First-principles data

Crystal, Space group, System, measured, Method, Remark, Result
alpha-cristobalite SiO2, P41212, "(001) surface, 7.1 Å film", SiO2 (amorphous): ionisation energy 9.4 eV, HSE06@PBE, -, ionization potential 9.54 eV
Li2TaNbO6, R3, -, -, PBE, -, volume 10.9 Å³ per atom
FePt(11-20) surface, R-3m, 6.7 Å film, -, PBEsol, -, surface energy 2.31 J/m²
γ-TiAl(101) surface, -, 11.5 Å film, -, r2SCAN, -, density of states within about 0.2 eV of the Fermi level 1.061 states/eV per atom
Ta3Si2Ge4, C2, -, -, MACE-MPA-0 (machine-learned potential), -, shear modulus (Hill average) 129.5 GPa; Young's modulus (Hill average) 319.9 GPa; highest zone-centre vibration of the computed cell 327.9 cm⁻¹; energy of mixing from TaSi2 and TaGe2 in the P6222 structure 22.12 meV/atom
ordered Mg0.4Cd0.6Te, Cm, "point defect Hg(Cd) (site 2 of 3), 1 in 9", "Mg0.4Cd0.6Te (alloy, F-43m): band gap 2.35 eV (film, 5 K)", HSE06@PBE, -, computed widest gap near the Fermi level 1.747 eV; computed gap between filled and empty levels 1.747 eV
HgPSe3, C2/c, "2D form, 2 layers", -, PBE+D3(BJ), -, electron affinity 4.53 eV
Ti2Ga, P6_3/mmc, -, "a = 4.51, c = 5.5 Å (Ni2In type, approximate composition, X-ray diffraction)", PBE, -, lattice constant a 4.527 Å; lattice constant c 5.468 Å
CaGaGeH, P3m1, "point defect Sn(Ga), 1 in 9", -, PBEsol, doubtful: it includes the strain energy of another functional's geometry, substitution energy 1.39 eV
LiAc4HgGe2, R-3m, "point defect Ba(Ac) (8-fold site), 25% Ba", -, rev-vdW-DF2, -, density of states within about 0.4 eV of the Fermi level 0.801 states/eV per atom
HfNiGe2(100) surface, Pmn2_1, 7.8 Å film, -, PET-OMat-S (machine-learned potential), -, surface energy 1.19 J/m²
C11b WSi2(110) surface, -, 4.5 Å film, -, PET-MAD-S 1.6 (machine-learned potential), -, surface energy 2.32 J/m²
WMoS2Se2, P-6m2, "neutral point defect Mo(W), 24-atom cell", "WMoS2Se2 (alloy, P63/mmc): optical gap 1.74 eV (nanostructure, UV-Vis absorbance)", rev-vdW-DF2, -, computed widest gap near the Fermi level 0.608 eV; computed gap between filled and empty levels 0.608 eV
In2Ge2O7, Fd-3m, "neutral In vacancy, 44-atom cell", -, LDA, -, mean outward shift of the defect site's first shell of neighbours 0.112 Å; largest shift of a host atom 0.121 Å
Pd, Fm-3m, "(111) surface, 18.2 Å film", "Pd (fcc, Fm-3m): mean surface energy 2.1 J/m²", MEAM (force field), -, surface energy 1.43 J/m²
Fe2PCl, P4mm, "2D form, 2 layers", -, r²SCAN+rVV10, doubtful, density of states within about 0.2 eV of the Fermi level 0.597 states/eV per atom
Ga4Al3Sb7, Cm, "neutral Sb vacancy (site 2 of 7), 42-atom cell, from the pure elements", -, PW91, doubtful: it includes the strain energy of another functional's geometry, formation energy 2.40 eV
Rh2S3, -, "(0001) film, about 8 Å thick, with Ir for the outermost Rh", -, rSCAN, -, ionization potential 5.47 eV
MgHgSeTe, P3m1, "neutral point defect O(i), 36-atom cell", -, r²SCANh, doubtful, net spin moment of the cell 0.005 μB
SrCO3(110) surface, Pnma, 5.6 Å film, -, PBE, -, mean distance to the nearest neighbour 1.515 Å; distance between the film's outermost nuclei 5.647 Å; shortest distance between two atoms 1.274 Å
monoclinic InSe, -, "2D form, 1 layer", "InSe (layered, R3m): electron affinity 4.45 eV (few layers)", HSE06@PBE, -, electron affinity 3.44 eV
BaCd2P2, P-3m1, -, "band gap 1.46 eV (powder, photoluminescence)", PBE0@PBE, -, computed smallest direct gap 2.029 eV
ordered Si0.5Ge0.5, P3m1, "neutral point defect Si(Ge) (next to 3 Ge and 1 Si), 32-atom cell", "Si0.5Ge0.5 (alloy, amorphous): optical gap 1.43 eV (film, hydrogenated a-Si,Ge:H, about 50 at.% Ge, magnetron sputtered, Tauc plot)", rVV10, -, computed widest gap near the Fermi level 0.402 eV; computed gap between filled and empty levels 0.402 eV
γ-P3N5, -, "point defect C(N) (site 3 of 3), 1 in 20", -, PBEsol, -, net spin moment of the cell 0.999 μB; largest spin moment on one atom 0.296 μB
Ga4AlPAs4, Cm, -, -, PBEsol, -, computed band gap 0.94 eV
SnGeSi2O8, P-1, -, -, PBEsol, -, longitudinal speed of sound in a polycrystal 8.854 km/s; transverse speed of sound in a polycrystal 5.112 km/s; elastic Debye temperature 805.5 K
cassiterite (SnO2), -, "(110) slab, 10.1 Å film", SnO2 (P42/mnm): electron affinity 4.9 eV, HSE06@PBE, -, electron affinity 6.42 eV
Sn2Te2SSe, Cm, -, -, PBE+D3(BJ), -, volume 27.0 Å³ per atom
Ag2CuAl, P3m1, -, -, EAM (force field), -, shear modulus (Hill average) 33.62 GPa; Young's modulus (Hill average) 91.26 GPa; elastic constant C11 166.0 GPa; elastic constant C12 96.62 GPa; elastic constant C13 72.89 GPa; elastic constant C33 149.4 GPa
InGaSSe, P6_3mc, -, -, MACE-MPA-0+D3(BJ) (machine-learned potential), -, bulk modulus 29 GPa
MnP-type PdSi(010) surface, -, 6.9 Å film, -, PET-OMat-S (machine-learned potential), -, surface energy 1.20 J/m²
fcc Cu, -, -, volume 11.60 Å³/atom (diffraction), RPBE, -, volume 12.4 Å³ per atom